DFT results

1. KWO3F in P-6: DFT-r2SCAN cell volume per atom 16.0 A^3/atom
2. Gd<sub>2</sub>TiO<sub>5</sub> in No. 14: DFT-HSE06 theoretical band gap 5.60 eV
3. ScMoO<sub>3</sub>(121) surface in No. 62: DFT-r2SCAN E<sub>surf</sub> 1.55 J m⁻²
4. Sc2TaAlC2 in P63/mmc: DFT-r2SCAN density ρ 6.00 g/cm³, energy above the convex hull of competing phases 23 meV atom⁻¹, cohesive energy E<sub>c</sub> 6.52 eV per atom, DOS at E<sub>F</sub> 0.35 per eV per atom
5. La2Sn2O7 in Fd-3m: DFT-r2SCAN theoretical band gap 3.51 eV [measured: band gap 4.3 eV (pyrochlore)]
6. ScTiSi in No. 129: DFT-r2SCAN average energy of a set of vacancies 2.49 eV
7. Fe<sub>2</sub>Rh<sub>3</sub>Pd(101) surface in No. 123: DFT-r2SCAN E<sub>surf</sub> 2.38 J m⁻²
8. CuInSeS in I212121: DFT-r2SCAN bulk elastic modulus 67 GPa
9. BiAuS<sub>2</sub> in No. 152: r²SCAN+rVV10 cell volume per atom 24.4 A^3/atom
10. ordered FeGa<sub>0.25</sub>Al<sub>0.75</sub> in No. 47: DFT-r2SCAN theoretical band gap 0.00 eV
11. high-pressure orthorhombic tungsten dioxide(111) surface: r²SCAN+U E<sub>surf</sub> 1.45 J m⁻²
12. CsRbC2O4 in P21/c: r²SCAN+rVV10 single-particle level of the hole polaron measured from the VBM 3.00 eV, self-trapping energy E<sub>ST</sub> of a hole 1.27 eV
13. BaZrP<sub>2</sub> in No. 194: DFT-r2SCAN bulk elastic modulus 75 GPa
14. BaZn<sub>2</sub>As<sub>2</sub> in No. 164: DFT-HSE06 theoretical smallest valence-to-conduction band separation at the same k-point 1.04 eV, theoretical E<sub>g</sub>^SOC 0.84 eV [measured: BaZn2As2 (tetragonal ThCr2Si2-type (beta), I4/mmm): band gap 0.23 eV (ceramic, four-probe dc conductivity)]
15. Li<sub>2</sub>LaPt<sub>3</sub> in No. 191: DFT-r2SCAN net magnetization 0.00 μB/atom
16. Li<sub>2</sub>Ga<sub>2</sub>TiGeO<sub>8</sub> in No. 19: DFT-HSE06 theoretical smallest valence-to-conduction band separation at the same k-point 5.04 eV, theoretical E<sub>g</sub>^SOC 5.04 eV